Calculated properties

According to r2SCAN meta-GGA, Mo5GeB2 (I4/mcm) has a depth of absorption at 30.4 nm by TDDFT of 7.5 nm, a depth of absorption at 58.4 nm by TDDFT of 6.8 nm, a reflectance at 30.4 nm by TDDFT of 2.48 % and a reflectance at 58.4 nm by TDDFT of 35.7 %.
At the DFT (PBEsol) level, PaNi (Cmcm) shows a resistivity at 300 K of a square wire 8 nm wide of 28.0 μΩ cm.
According to r2SCAN meta-GGA, epsilon-CdI2O6 has a volume of 15 Å³/atom. Measurements on CdI2O6 (P212121) find a volume of 15.86 Å³/atom (diffraction).
According to optB86b-vdW, tetragonal IO2PbSb (I4mm, no. 107) has a density of 7.58 g/cm³.
At the r2SCAN+rVV10 level, RbMgI3 (R-3) shows a formation energy of -1.4 eV/atom.
According to r2SCAN+rVV10, trigonal AlGaSb2 (P3m1, no. 156) has a net magnetic moment of 0.0 μB/atom.
At the Boltzmann equation in PBEsol level, tetragonal CoNbO4 (I41md, no. 109) (temperature: 300) shows a mean lattice thermal conductivity in PBEsol at 300 K of 10.55 W/(m K).
At the r2SCAN meta-GGA level, Ti3Os (Pm-3n) shows a density of 8.87 g/cm³, a cohesive energy of 5.86 eV/atom and a states at Fermi level of 1.12 per eV per atom.
According to r2SCAN+rVV10, monoclinic F2O6S2Sn (P21/c, no. 14) has a formation energy of -1.6 eV/atom.
According to r2SCAN meta-GGA, BaOsO3 (Pm-3m) has a width of the clear window above the lowest plasmon of 1.80 eV, a width of the hyperbolic range of photon energy of 0.58 eV, a chroma C* of 28, a lightness L* of 53, a redness a* of 13 and a yellowness b* of 25.
At the r2SCAN meta-GGA level, orthorhombic MgS3 (Fdd2, no. 43) shows a hydrostatic piezoelectric coefficient of 0.9 pC/N, a least principal strain coefficient in a field along the polar axis of -1.5 pC/N, a largest piezoelectric shear coefficient of 4.6 pC/N and a largest coupling of a shear thickness vibration of 0.4 %.
According to r2SCAN meta-GGA, hexagonal Mg2Yb (P63/mmc, no. 194) has a formation energy of -0.1 eV/atom. Experimentally, Mg2Yb (P63/mmc) has a formation enthalpy of -41 kJ/mol (by high-temperature drop calorimetry).